rhombohedral SiBO3F (R3, no. 146) / r2SCAN / density: 1.88 g/cm³ / energy above competing phases: 34 meV/atom / cohesive energy: 6.25 eV/atom
trigonal GaGeAs (P3m1, no. 156) / r2SCAN+rVV10 / lattice thermal conductivity in its best direction at 300 K by the Boltzmann equation in r2SCAN: 40.68 W/(m K)
tetragonal Ga2BaLi2O2N2 (P42/m, no. 84) / r2SCAN / net magnetic moment: 0.00 μB per atom
VSe (P63/mmc) / r2SCAN / free path beyond which half of the heat is carried at 300 K by the Boltzmann equation in r2SCAN: 24.0 nm / share of the heat-carrying phonons' scattering that is by four-phonon collisions at 300 K by the Boltzmann equation in r2SCAN: 10.5 %
RbInSb4 (C2), (10-1) surface / r2SCAN+rVV10 / surface energy: 0.44 J/m²
tetragonal Sc2Mg5O8 (I4/mmm, no. 139) / r2SCAN / bulk modulus: 166 GPa
tetragonal InCuSi2P4 (I-42m, no. 121) / HSE06+D3 / net magnetic moment: 0.00 μB per atom
monoclinic Bi3S4Br (20-1) surface (C2/m, no. 12) / r2SCAN (remark: perhaps lowered by a distortion) / surface energy: 0.12 J/m²
cubic Pd3SrO4 (Pm-3n, no. 223), element: Sr / harmonic phonons in HSE06 (as a correction to r2SCAN's) / lowest optical phonon at Γ (negative if imaginary) by HSE06: 153 cm⁻¹ / highest phonon at Γ without the LO shift by HSE06: 578 cm⁻¹ / lowest phonon among the waves that double the cell (negative if imaginary) by HSE06: 78 cm⁻¹ / most imaginary phonon (negative, or 0 if there is none) by HSE06: 0 cm⁻¹ / top of the phonon spectrum by HSE06: 592 cm⁻¹ / mean phonon frequency by HSE06: 326 cm⁻¹
orthorhombic HfSc3N4 (Cmmm, no. 65) / r2SCAN / density: 6.71 g/cm³ / energy above competing phases: -4 meV/atom / states at Fermi level: 0.15 per eV per atom
K4Te3S3 (P1), (010) surface / r2SCAN+rVV10 / surface energy: 0.30 J/m²
triclinic Ti2Mg2XeF14 (P-1, no. 2) / r2SCAN / density: 3.12 g/cm³ / energy above competing phases: 22 meV/atom / cohesive energy: 4.55 eV/atom
orthorhombic IrPTe (Pca21, no. 29), temperature: 300 / Boltzmann equation in r2SCAN / mean lattice thermal conductivity in r2SCAN at 300 K: 31.3 W/(m K) / lattice thermal conductivity in its worst direction at 300 K by the Boltzmann equation in r2SCAN: 27.91 W/(m K) / ratio of the best direction's lattice thermal conductivity to the worst's at 300 K by the Boltzmann equation in r2SCAN: 1.21 / mean width of the phonons, as a share of their frequency, at 300 K by the Boltzmann equation in r2SCAN: 0.19 % / share of the lattice thermal conductivity that is tunnelling between modes at 300 K by the Boltzmann equation in r2SCAN: 0.16 %
corundum-type In2S3 / HSE06 / calculated least direct gap: 1.70 eV / density: 4.89 g/cm³ / energy above competing phases: 33 meV/atom [measured: In2S3 (β, I41/amd): smallest direct gap 2.03 eV (300 K, optical), density 4.61 g/cm³]
triclinic TaMn3O8 (P1, no. 1), pH: 7 / a Pourbaix diagram (r2SCAN, with tabulated energies of ions and oxides) / driving force to decompose in water at pH 7 and 1.23 V: 0.05 eV per atom / share of its atoms other than O and H that dissolve or leave as gas at pH 7 and 1.23 V: 0.00 % / volume of the solids with oxygen that it turns into at pH 7 and 1.23 V, over its own: 1.0
rhombohedral Os3NiSc2 (R-3m, no. 166) / r2SCAN / density: 12.62 g/cm³ / energy above competing phases: -6 meV/atom / cohesive energy: 6.62 eV/atom / states at Fermi level: 0.49 per eV per atom